Calculated properties

Compound	Symmetry	System	measured	Theory	Remark	Mean atomic volume [A^3/atom]
Nb₂Hf₂C₃N	#47	-	-	r2SCAN meta-GGA	-	11.7
SnAu₃Sr₂	#166	-	-	HSE06 hybrid DFT	-	24.4
half-Heusler CoNbSb	F-43m	-	-	MS1	-	17.2
Mo5WH6	P-62m	-	-	DFT (PBEsol)	-	8.6
AgCuAu₂Sc₂	#139	-	-	DFT (PBEsol)	-	17.1
RuWP2	P63/mmc	-	-	PET-OMat-S (machine-learned potential)	-	14.4
TiHf₂Te₆	#164	(0001) in-plane biaxial strain of +2%	-	r2SCAN+D3(BJ)-ATM	-	30.5
Al₄NP₂Sb	#115	(110) in-plane biaxial strain of +1.6%	-	DFT (PBEsol)	-	19.3
Al₃Cu₄Hf	#123	-	-	MS-B86bl	-	14.0
AlCu₂BSe₄	#82	-	-	Hartree-Fock	doubtful: it relaxed to a cell whose proportions differ from the given one's by over 8%	21.8
Pb4HgSSe4	R3m	-	-	r2SCAN+SOC	-	36.0
ZnAu₂	#139	-	-	HSE06 hybrid DFT	-	16.4
CaF₂	#225	-	volume 13.59 Å³/atom (diffraction)	DFT-LDA	-	12.6
Ti₂Ru₂CN	#6	-	-	r2SCAN meta-GGA	-	11.7
CaZnSn	P4/nmm	-	CaZnSn (P63mc): volume 23.86 Å³/atom (diffraction)	PET-OMAD-S (machine-learned potential)	-	23.7
Rh₅Sc	#65	-	-	HSE06 hybrid DFT	-	14.3